DFT results

crystal  symmetry  case  experiment  theory  result
Al2Bi3KSn  #160  temperature: 300  -  Boltzmann equation in PET-MAD, on a structure that the potential relaxed and DFT didn't  isotropic average of the lattice thermal conductivity κl at room temperature from MLP-based BTE calculations 2.78 W/m-K; phonon thermal conductivity in the direction of highest conductivity at room temperature from Boltzmann transport calculations with an ML potential 3.61 W/m-K; LTC in the most thermally resistive direction at room temperature from the phonon Boltzmann equation with MLIP force constants 1.14 W/m-K; ratio of maximum to minimum directional lattice thermal conductivity at room temperature from the Boltzmann transport equation with a machine learning interatomic potential 3.17; average isotopically pure lattice thermal conductivity at room temperature (BTE, machine-learning potential) 2.80 W/m-K; average fractional linewidth Γ/ω at room temperature from the phonon BTE with an ML potential 1.36 %
YNb3O6  P6322  temperature: 300  -  Boltzmann equation in PET-MAD, on a structure that the potential relaxed and DFT didn't  isotropic average of the lattice thermal conductivity κl at room temperature from MLP-based BTE calculations 21.98 W/m-K; phonon thermal conductivity in the direction of highest conductivity at room temperature from Boltzmann transport calculations with an ML potential 26.52 W/m-K; LTC in the most thermally resistive direction at room temperature from the phonon Boltzmann equation with MLIP force constants 12.92 W/m-K; ratio of maximum to minimum directional lattice thermal conductivity at room temperature from the Boltzmann transport equation with a machine learning interatomic potential 2.05; average isotopically pure lattice thermal conductivity at room temperature (BTE, machine-learning potential) 22.42 W/m-K; average fractional linewidth Γ/ω at room temperature from the phonon BTE with an ML potential 0.51 %
NiO6Pt2Zn  #65  temperature: 300  -  Boltzmann equation in PET-MAD, on a structure that the potential relaxed and DFT didn't  isotropic average of the lattice thermal conductivity κl at room temperature from MLP-based BTE calculations 22.27 W/m-K; phonon thermal conductivity in the direction of highest conductivity at room temperature from Boltzmann transport calculations with an ML potential 35.43 W/m-K; LTC in the most thermally resistive direction at room temperature from the phonon Boltzmann equation with MLIP force constants 11.25 W/m-K; ratio of maximum to minimum directional lattice thermal conductivity at room temperature from the Boltzmann transport equation with a machine learning interatomic potential 3.15; average isotopically pure lattice thermal conductivity at room temperature (BTE, machine-learning potential) 22.73 W/m-K; average fractional linewidth Γ/ω at room temperature from the phonon BTE with an ML potential 1.55 %
Cs4Mg3Br4Cl6  Cmce  temperature: 300  -  Boltzmann equation in PET-MAD, on a structure that the potential relaxed and DFT didn't  isotropic average of the lattice thermal conductivity κl at room temperature from MLP-based BTE calculations 0.34 W/m-K; phonon thermal conductivity in the direction of highest conductivity at room temperature from Boltzmann transport calculations with an ML potential 0.41 W/m-K; LTC in the most thermally resistive direction at room temperature from the phonon Boltzmann equation with MLIP force constants 0.26 W/m-K; ratio of maximum to minimum directional lattice thermal conductivity at room temperature from the Boltzmann transport equation with a machine learning interatomic potential 1.54; average isotopically pure lattice thermal conductivity at room temperature (BTE, machine-learning potential) 0.35 W/m-K; average fractional linewidth Γ/ω at room temperature from the phonon BTE with an ML potential 6.94 %
TlCuO  C2/c  temperature: 300  -  Boltzmann equation in PET-MAD, on a structure that the potential relaxed and DFT didn't  isotropic average of the lattice thermal conductivity κl at room temperature from MLP-based BTE calculations 0.58 W/m-K; phonon thermal conductivity in the direction of highest conductivity at room temperature from Boltzmann transport calculations with an ML potential 0.89 W/m-K; LTC in the most thermally resistive direction at room temperature from the phonon Boltzmann equation with MLIP force constants 0.36 W/m-K; ratio of maximum to minimum directional lattice thermal conductivity at room temperature from the Boltzmann transport equation with a machine learning interatomic potential 2.48; average isotopically pure lattice thermal conductivity at room temperature (BTE, machine-learning potential) 0.58 W/m-K; average fractional linewidth Γ/ω at room temperature from the phonon BTE with an ML potential 5.63 %
I3Li6PTe4  #146  temperature: 300  -  Boltzmann equation in PET-MAD, on a structure that the potential relaxed and DFT didn't  isotropic average of the lattice thermal conductivity κl at room temperature from MLP-based BTE calculations 1.22 W/m-K; phonon thermal conductivity in the direction of highest conductivity at room temperature from Boltzmann transport calculations with an ML potential 1.32 W/m-K; LTC in the most thermally resistive direction at room temperature from the phonon Boltzmann equation with MLIP force constants 1.17 W/m-K; ratio of maximum to minimum directional lattice thermal conductivity at room temperature from the Boltzmann transport equation with a machine learning interatomic potential 1.13; average isotopically pure lattice thermal conductivity at room temperature (BTE, machine-learning potential) 1.23 W/m-K; average fractional linewidth Γ/ω at room temperature from the phonon BTE with an ML potential 2.89 %
calcium silicon nitride  #19  temperature: 300  -  Boltzmann equation in PET-MAD, on a structure that the potential relaxed and DFT didn't  isotropic average of the lattice thermal conductivity κl at room temperature from MLP-based BTE calculations 7.10 W/m-K; phonon thermal conductivity in the direction of highest conductivity at room temperature from Boltzmann transport calculations with an ML potential 8.09 W/m-K; LTC in the most thermally resistive direction at room temperature from the phonon Boltzmann equation with MLIP force constants 6.30 W/m-K; ratio of maximum to minimum directional lattice thermal conductivity at room temperature from the Boltzmann transport equation with a machine learning interatomic potential 1.29; average isotopically pure lattice thermal conductivity at room temperature (BTE, machine-learning potential) 7.15 W/m-K; average fractional linewidth Γ/ω at room temperature from the phonon BTE with an ML potential 1.52 %
Mg2SSe  #122  temperature: 300  -  Boltzmann equation in PET-MAD, on a structure that the potential relaxed and DFT didn't  isotropic average of the lattice thermal conductivity κl at room temperature from MLP-based BTE calculations 15.00 W/m-K; phonon thermal conductivity in the direction of highest conductivity at room temperature from Boltzmann transport calculations with an ML potential 15.34 W/m-K; LTC in the most thermally resistive direction at room temperature from the phonon Boltzmann equation with MLIP force constants 14.34 W/m-K; ratio of maximum to minimum directional lattice thermal conductivity at room temperature from the Boltzmann transport equation with a machine learning interatomic potential 1.07; average isotopically pure lattice thermal conductivity at room temperature (BTE, machine-learning potential) 15.84 W/m-K; average fractional linewidth Γ/ω at room temperature from the phonon BTE with an ML potential 0.68 %
CuMgO6Pt2  #65  temperature: 300  -  Boltzmann equation in PET-OMat, on a structure that the potential relaxed and DFT didn't  isotropic average of the lattice thermal conductivity κl at room temperature from MLP-based BTE calculations 23.71 W/m-K; phonon thermal conductivity in the direction of highest conductivity at room temperature from Boltzmann transport calculations with an ML potential 35.98 W/m-K; LTC in the most thermally resistive direction at room temperature from the phonon Boltzmann equation with MLIP force constants 12.87 W/m-K; ratio of maximum to minimum directional lattice thermal conductivity at room temperature from the Boltzmann transport equation with a machine learning interatomic potential 2.80; average isotopically pure lattice thermal conductivity at room temperature (BTE, machine-learning potential) 24.02 W/m-K; average fractional linewidth Γ/ω at room temperature from the phonon BTE with an ML potential 1.38 %
zinc monoarsenide  #61  temperature: 300  thermal conductivity = 2 W/(m K) (295 K, total conductivity measured at 2-400 K)  Boltzmann equation in PET-MAD, on a structure that the potential relaxed and DFT didn't  isotropic average of the lattice thermal conductivity κl at room temperature from MLP-based BTE calculations 3.34 W/m-K; phonon thermal conductivity in the direction of highest conductivity at room temperature from Boltzmann transport calculations with an ML potential 3.61 W/m-K; LTC in the most thermally resistive direction at room temperature from the phonon Boltzmann equation with MLIP force constants 2.90 W/m-K; ratio of maximum to minimum directional lattice thermal conductivity at room temperature from the Boltzmann transport equation with a machine learning interatomic potential 1.24; average isotopically pure lattice thermal conductivity at room temperature (BTE, machine-learning potential) 3.35 W/m-K; average fractional linewidth Γ/ω at room temperature from the phonon BTE with an ML potential 3.77 %
Be3GePN5  Cm  temperature: 300  -  Boltzmann equation in PET-MAD, on a structure that the potential relaxed and DFT didn't  isotropic average of the lattice thermal conductivity κl at room temperature from MLP-based BTE calculations 64.06 W/m-K; phonon thermal conductivity in the direction of highest conductivity at room temperature from Boltzmann transport calculations with an ML potential 111.33 W/m-K; LTC in the most thermally resistive direction at room temperature from the phonon Boltzmann equation with MLIP force constants 36.89 W/m-K; ratio of maximum to minimum directional lattice thermal conductivity at room temperature from the Boltzmann transport equation with a machine learning interatomic potential 3.02; average isotopically pure lattice thermal conductivity at room temperature (BTE, machine-learning potential) 70.63 W/m-K; average fractional linewidth Γ/ω at room temperature from the phonon BTE with an ML potential 0.31 %
Cu2O4ScY  #164  temperature: 300  -  Boltzmann equation in PET-MAD, on a structure that the potential relaxed and DFT didn't  isotropic average of the lattice thermal conductivity κl at room temperature from MLP-based BTE calculations 12.13 W/m-K; phonon thermal conductivity in the direction of highest conductivity at room temperature from Boltzmann transport calculations with an ML potential 13.69 W/m-K; LTC in the most thermally resistive direction at room temperature from the phonon Boltzmann equation with MLIP force constants 11.35 W/m-K; ratio of maximum to minimum directional lattice thermal conductivity at room temperature from the Boltzmann transport equation with a machine learning interatomic potential 1.21; average isotopically pure lattice thermal conductivity at room temperature (BTE, machine-learning potential) 12.27 W/m-K; average fractional linewidth Γ/ω at room temperature from the phonon BTE with an ML potential 2.27 %
Ba7O12Ru2  #150  temperature: 300  -  Boltzmann equation in PET-MAD, on a structure that the potential relaxed and DFT didn't  isotropic average of the lattice thermal conductivity κl at room temperature from MLP-based BTE calculations 1.56 W/m-K; phonon thermal conductivity in the direction of highest conductivity at room temperature from Boltzmann transport calculations with an ML potential 1.62 W/m-K; LTC in the most thermally resistive direction at room temperature from the phonon Boltzmann equation with MLIP force constants 1.44 W/m-K; ratio of maximum to minimum directional lattice thermal conductivity at room temperature from the Boltzmann transport equation with a machine learning interatomic potential 1.12; average isotopically pure lattice thermal conductivity at room temperature (BTE, machine-learning potential) 1.58 W/m-K; average fractional linewidth Γ/ω at room temperature from the phonon BTE with an ML potential 2.38 %
O6Tl3Y  #206  temperature: 300, grain: 50  -  Boltzmann equation in PET-MAD, on a structure that the potential relaxed and DFT didn't  isotropic average of the lattice thermal conductivity κl at room temperature from MLP-based BTE calculations 3.80 W/m-K; phonon thermal conductivity in the direction of highest conductivity at room temperature from Boltzmann transport calculations with an ML potential 3.80 W/m-K; LTC in the most thermally resistive direction at room temperature from the phonon Boltzmann equation with MLIP force constants 3.80 W/m-K; ratio of maximum to minimum directional lattice thermal conductivity at room temperature from the Boltzmann transport equation with a machine learning interatomic potential 1.00; average isotopically pure lattice thermal conductivity at room temperature (BTE, machine-learning potential) 3.80 W/m-K; average fractional linewidth Γ/ω at room temperature from the phonon BTE with an ML potential 3.40 %
Cs2MnO3  #64  temperature: 300  -  Boltzmann equation in PET-OMat, on a structure that the potential relaxed and DFT didn't  isotropic average of the lattice thermal conductivity κl at room temperature from MLP-based BTE calculations 0.66 W/m-K; phonon thermal conductivity in the direction of highest conductivity at room temperature from Boltzmann transport calculations with an ML potential 1.02 W/m-K; LTC in the most thermally resistive direction at room temperature from the phonon Boltzmann equation with MLIP force constants 0.47 W/m-K; ratio of maximum to minimum directional lattice thermal conductivity at room temperature from the Boltzmann transport equation with a machine learning interatomic potential 2.17; average isotopically pure lattice thermal conductivity at room temperature (BTE, machine-learning potential) 0.66 W/m-K; average fractional linewidth Γ/ω at room temperature from the phonon BTE with an ML potential 7.35 %
AsBaKMgSr3Te4  #129  temperature: 300  -  Boltzmann equation in PET-MAD, on a structure that the potential relaxed and DFT didn't  isotropic average of the lattice thermal conductivity κl at room temperature from MLP-based BTE calculations 2.87 W/m-K; phonon thermal conductivity in the direction of highest conductivity at room temperature from Boltzmann transport calculations with an ML potential 3.78 W/m-K; LTC in the most thermally resistive direction at room temperature from the phonon Boltzmann equation with MLIP force constants 1.06 W/m-K; ratio of maximum to minimum directional lattice thermal conductivity at room temperature from the Boltzmann transport equation with a machine learning interatomic potential 3.56; average isotopically pure lattice thermal conductivity at room temperature (BTE, machine-learning potential) 2.92 W/m-K; average fractional linewidth Γ/ω at room temperature from the phonon BTE with an ML potential 2.13 %
WSe2  P63/mmc  temperature: 300  WSe2 (phase not stated): thermal conductivity = 0.05 W/(m K) (along c, record low value, not typical of bulk crystal)  Boltzmann equation in PET-MAD, on a structure that the potential relaxed and DFT didn't  isotropic average of the lattice thermal conductivity κl at room temperature from MLP-based BTE calculations 39.82 W/m-K; average isotopically pure lattice thermal conductivity at room temperature (BTE, machine-learning potential) 43.34 W/m-K; average fractional linewidth Γ/ω at room temperature from the phonon BTE with an ML potential 0.29 %; wave-like tunneling fraction of κL at room temperature from the Boltzmann transport equation with a machine learning potential 0.04 %; fractional four-phonon scattering rate Γ4/Γ_tot of heat-carrying phonons at room temperature from the Boltzmann transport equation (BTE) using an ML interatomic potential 2.1 %; phonon mean free path at which the normalized cumulative κL reaches 0.5 (BTE with an MLFF, T = 300 K) 159.4 nm
CsCuO  #62  temperature: 300  -  Boltzmann equation in PET-MAD, on a structure that the potential relaxed and DFT didn't  isotropic average of the lattice thermal conductivity κl at room temperature from MLP-based BTE calculations 1.02 W/m-K; phonon thermal conductivity in the direction of highest conductivity at room temperature from Boltzmann transport calculations with an ML potential 1.96 W/m-K; LTC in the most thermally resistive direction at room temperature from the phonon Boltzmann equation with MLIP force constants 0.53 W/m-K; ratio of maximum to minimum directional lattice thermal conductivity at room temperature from the Boltzmann transport equation with a machine learning interatomic potential 3.66; average isotopically pure lattice thermal conductivity at room temperature (BTE, machine-learning potential) 1.03 W/m-K; average fractional linewidth Γ/ω at room temperature from the phonon BTE with an ML potential 6.98 %
GeIrTa  #216  temperature: 300, grain: 20  -  Boltzmann equation in PET-MAD, on a structure that the potential relaxed and DFT didn't  isotropic average of the lattice thermal conductivity κl at room temperature from MLP-based BTE calculations 30.23 W/m-K; phonon thermal conductivity in the direction of highest conductivity at room temperature from Boltzmann transport calculations with an ML potential 30.23 W/m-K; LTC in the most thermally resistive direction at room temperature from the phonon Boltzmann equation with MLIP force constants 30.23 W/m-K; ratio of maximum to minimum directional lattice thermal conductivity at room temperature from the Boltzmann transport equation with a machine learning interatomic potential 1.00; average isotopically pure lattice thermal conductivity at room temperature (BTE, machine-learning potential) 31.48 W/m-K; average fractional linewidth Γ/ω at room temperature from the phonon BTE with an ML potential 0.25 %
Ba11InSb9  #45  temperature: 300  -  Boltzmann equation in PET-MAD, on a structure that the potential relaxed and DFT didn't  isotropic average of the lattice thermal conductivity κl at room temperature from MLP-based BTE calculations 0.43 W/m-K; phonon thermal conductivity in the direction of highest conductivity at room temperature from Boltzmann transport calculations with an ML potential 0.47 W/m-K; LTC in the most thermally resistive direction at room temperature from the phonon Boltzmann equation with MLIP force constants 0.39 W/m-K; ratio of maximum to minimum directional lattice thermal conductivity at room temperature from the Boltzmann transport equation with a machine learning interatomic potential 1.19; average isotopically pure lattice thermal conductivity at room temperature (BTE, machine-learning potential) 0.43 W/m-K; average fractional linewidth Γ/ω at room temperature from the phonon BTE with an ML potential 2.95 %
BeCu2Se4Si  #31  temperature: 300  -  Boltzmann equation in PET-MAD, on a structure that the potential relaxed and DFT didn't  isotropic average of the lattice thermal conductivity κl at room temperature from MLP-based BTE calculations 6.16 W/m-K; phonon thermal conductivity in the direction of highest conductivity at room temperature from Boltzmann transport calculations with an ML potential 6.66 W/m-K; LTC in the most thermally resistive direction at room temperature from the phonon Boltzmann equation with MLIP force constants 5.58 W/m-K; ratio of maximum to minimum directional lattice thermal conductivity at room temperature from the Boltzmann transport equation with a machine learning interatomic potential 1.19; average isotopically pure lattice thermal conductivity at room temperature (BTE, machine-learning potential) 6.23 W/m-K; average fractional linewidth Γ/ω at room temperature from the phonon BTE with an ML potential 1.73 %
Al4As5Ga  #160  temperature: 300  -  Boltzmann equation in PET-MAD, on a structure that the potential relaxed and DFT didn't  isotropic average of the lattice thermal conductivity κl at room temperature from MLP-based BTE calculations 43.90 W/m-K; phonon thermal conductivity in the direction of highest conductivity at room temperature from Boltzmann transport calculations with an ML potential 50.32 W/m-K; LTC in the most thermally resistive direction at room temperature from the phonon Boltzmann equation with MLIP force constants 31.07 W/m-K; ratio of maximum to minimum directional lattice thermal conductivity at room temperature from the Boltzmann transport equation with a machine learning interatomic potential 1.62; average isotopically pure lattice thermal conductivity at room temperature (BTE, machine-learning potential) 44.35 W/m-K; average fractional linewidth Γ/ω at room temperature from the phonon BTE with an ML potential 0.30 %
Ba6Cu3SbSe16Sn3  #161  temperature: 300  -  Boltzmann equation in PET-MAD, on a structure that the potential relaxed and DFT didn't  isotropic average of the lattice thermal conductivity κl at room temperature from MLP-based BTE calculations 0.63 W/m-K; phonon thermal conductivity in the direction of highest conductivity at room temperature from Boltzmann transport calculations with an ML potential 0.67 W/m-K; LTC in the most thermally resistive direction at room temperature from the phonon Boltzmann equation with MLIP force constants 0.60 W/m-K; ratio of maximum to minimum directional lattice thermal conductivity at room temperature from the Boltzmann transport equation with a machine learning interatomic potential 1.12; average isotopically pure lattice thermal conductivity at room temperature (BTE, machine-learning potential) 0.63 W/m-K; average fractional linewidth Γ/ω at room temperature from the phonon BTE with an ML potential 4.02 %
vanadium(III) orthophosphate  #63  temperature: 300  -  Boltzmann equation in PET-OMat, on a structure that the potential relaxed and DFT didn't  isotropic average of the lattice thermal conductivity κl at room temperature from MLP-based BTE calculations 16.19 W/m-K; phonon thermal conductivity in the direction of highest conductivity at room temperature from Boltzmann transport calculations with an ML potential 18.90 W/m-K; LTC in the most thermally resistive direction at room temperature from the phonon Boltzmann equation with MLIP force constants 14.67 W/m-K; ratio of maximum to minimum directional lattice thermal conductivity at room temperature from the Boltzmann transport equation with a machine learning interatomic potential 1.29; average isotopically pure lattice thermal conductivity at room temperature (BTE, machine-learning potential) 16.21 W/m-K; average fractional linewidth Γ/ω at room temperature from the phonon BTE with an ML potential 1.12 %